Formula; Symmetry; Case; observed; Method; Remark; Result
monoclinic Y₂Ga₃ScN₆; C2; -; -; DFT (r2SCAN); -; volume 11.6 Å³/atom
trigonal Ag₃O; P3̄1m; neutral O vacancy (VO), 24-site supercell, μ_O at the O-rich limit; -; DFT (LDA); doubtful: it includes the strain energy of another functional's geometry; defect formation enthalpy ΔHf 1.09 eV
rhombohedral Li₂TiTeO₆; R3; -; -; RPA@r2SCAN; -; E_form -2.15 eV per atom
monoclinic YNbO₄; P2/c; Zr substitutional on Nb (ZrNb), on 1 of 4 sublattice sites; YNbO4 (C2/c): optical gap = 4.4 eV (at an unstated temperature, from Tauc plots of transmittance, on a single crystal); DFT-PBEsol; -; "computed maximum gap around the Fermi energy 3.392 eV; computed gap between the highest occupied and lowest unoccupied levels 0.000 eV"
hexagonal FePdNi₆; P6̄m2; neutral Ni vacancy (VNi) (site 1 of 2), simulation box of 24 atoms; -; hybrid DFT (HSE06); doubtful: the cells may be in different spin or electronic states, so their differences needn't come from the stated change; "DOS within ~0.4 eV of EF 0.270 states/eV per atom; spin polarisation of the electronic states near the Fermi level -28.15 %; M_tot per cell 25.35 μ_B"
monoclinic MnNiS₄; C2/m; two-dimensional crystal, 1-layer; -; PBEsol+DMFT; -; "largest paramagnetic-state d-shell local moment at long times 2.856 μ_B; largest unscreened (instantaneous) d-shell local moment 3.140 μ_B"
orthorhombic Cs₅Nb₂S₄Br₉; Immm; neutral Nb self-interstitial (Nbᵢ), simulation box of 40 atoms; -; vdW-DF2; -; "M_tot per cell 1 μ_B; maximum local spin moment 0.317 μ_B"
Ba2Mg4In3Ga; C222; -; -; DFT-PBEsol; -; "length of lattice vector a 6.786 Å; cell length b 6.812 Å; cell length c 12.20 Å"
(110)-oriented tetragonal MgIr₄ surface; I4/m; thickness t = 4.3 Å; -; r2SCAN+rVV10; -; DOS within ~0.2 eV of EF 0.922 states/eV per atom
orthorhombic ZnGa₈Al₂; Cmmm; Sn substitutional on Al (SnAl), on 1 of 6 sublattice sites; -; DFT (r2SCAN); -; "length of lattice vector a 5.602 Å; cell length b 5.535 Å; cell length c 12.74 Å; mean dopant-site bond length (CN = 12) 3.116 Å; per-atom volume change ΔV/V0 2.760 %"
Mg2IrInO6; R3; Ni substituting for Ir, 1 in 4; -; LC-ωPBE; "not the ground state; doubtful"; computed maximum gap around the Fermi energy 2.553 eV
NiPt3Ge2; Pmc21; -; -; hybrid DFT (HSE06); -; volume 14.8 Å³/atom
(101)-oriented tetragonal RhSn₂ surface; I4/mcm; thickness t = 4.2 Å; -; r2SCAN+SOC; -; work function Φ 4.62 eV
(110)-oriented cubic Y₂ZnIn surface; Fm3̄m; thickness t = 5.1 Å; -; DFT (r2SCAN); -; computed bandgap 0.00 eV
NaCuBrI; P3m1; -; -; AM05; -; volume 31.4 Å³/atom
orthorhombic Ta₄GaAlC₂; Amm2; -; -; DFT-PBEsol; -; computed bandgap 0.00 eV
(112̄0)-oriented hexagonal ScInS₂ surface; P6₃/mmc; thickness t = 3.7 Å; -; HSEsol; -; computed bandgap 3.06 eV
tetragonal Sc₂In₃; P4/m; -; -; hybrid DFT (HSE06); -; computed bandgap 0.00 eV
orthorhombic Ba₂IrO₃; Immm; -; -; DFT-PBEsol; -; wavenumber of the lowest-lying optical phonon at the Brillouin zone centre (negative if imaginary) 83.10 cm-1
Ti₂AlN MAX phase; -; -; -; DFT (r2SCAN); -; volume 13.1 Å³/atom
trigonal Sr₆RhGa₂; P31m; Pb substitutional on Ga (PbGa), on 1 of 6 sublattice sites; -; AM05; doubtful: it includes the strain energy of another functional's geometry; ΔE_sub -0.71 eV
LaRu2AlO6; Pmn21; (110) surface, 8.9 Å film; -; DFT (r2SCAN); -; γ_surf 1.18 J/m²
monoclinic Ba₃In₂P₄; C2/c; As substitutional on P (AsP) (site 1 of 2), on 1 of 16 sublattice sites; -; hybrid DFT (HSE06); -; ΔE_sub -0.21 eV
3R-MoS₂; -; Y substitutional on Mo (YMo), on 1 of 12 sublattice sites; -; r2SCAN+D3(BJ); -; "computed maximum gap around the Fermi energy 0.424 eV; computed gap between the highest occupied and lowest unoccupied levels 0.000 eV"
KCl2; C2/m; -; -; hybrid DFT (HSE06); -; volume 33.7 Å³/atom
BaAl2Sn2; I4/mmm; (100) surface, 9.3 Å film; -; DFT (r2SCAN); doubtful: it includes the strain energy of another functional's geometry; γ_surf 0.52 J/m²
LaRuIn5; P4/mmm; neutral In vacancy (12-fold site), 28-atom cell, from the pure elements; -; DFT-PBEsol; -; defect formation enthalpy ΔHf 1.85 eV
monoclinic AuCuTeSe₃; P2₁/m; Nb substitutional on Te (NbTe), on 1 of 4 sublattice sites; -; DFT (r2SCAN); -; "length of lattice vector a 4.286 Å; cell length b 7.868 Å; cell length c 8.710 Å; mean dopant-site bond length (CN = 3) 2.513 Å; per-atom volume change ΔV/V0 -1.111 %"
(112̄0)-oriented trigonal CaMg₅P₄ surface; P3̄m1; thickness t = 6.3 Å; -; hybrid DFT (HSE06); -; γ_surf 1.00 J/m²
orthorhombic YPt₅Al₂; Fmmm; -; -; DFT (r2SCAN); -; volume 15.8 Å³/atom
trigonal Ti₆In₂N; P3̄m1; -; -; hybrid DFT (HSE06); -; computed bandgap 0.00 eV
Y5HfP6; C2/m; -; -; hybrid DFT (HSE06); doubtful: it includes the strain energy of another functional's geometry; E_form -1.79 eV per atom